Computed values

WZr3N6 (No. 36) by PBEsol → electron effective mass m* 0.88 m0
AlCuAgPt (No. 47) by LDA → density of states within about 0.2 eV of the Fermi energy 0.367 states/eV per atom, Fermi-surface average of vF 7.083 10⁵ m/s
krypton (No. 225) by rVV10 → cell volume per atom 42.2 A^3/atom
hcp ruthenium (No. 194), -0.8% equibiaxial strain in (0001) by PBEsol+DMFT → largest long-lived d-shell local moment in the paramagnetic state 0.092 Bohr magnetons, maximum instantaneous local moment of a d shell 1.581 Bohr magnetons, quasiparticle mass enhancement 1.180
C11H8BrN3O (No. 2), under 2 GPa pressure by rVV10 → cell volume per atom 9.5 A^3/atom; vs expt.: C11H8BrN3O (P-1) at ambient pressure: volume = 10.80 Å³/atom (173 K, diffraction)
Co4Ni5In (P4/mmm) by PBEsol+DMFT → largest long-lived d-shell local moment in the paramagnetic state 1.326 Bohr magnetons, maximum instantaneous local moment of a d shell 1.772 Bohr magnetons, quasiparticle mass enhancement 3.341
ordered Mg0.5Hg0.5PbAs2 (No. 82) by WC → incompressibility 45 GPa
Ga2As2Se3Te3 (P2/m), +1% uniaxial strain along [010] by HSE06 → cell volume per atom 26.0 A^3/atom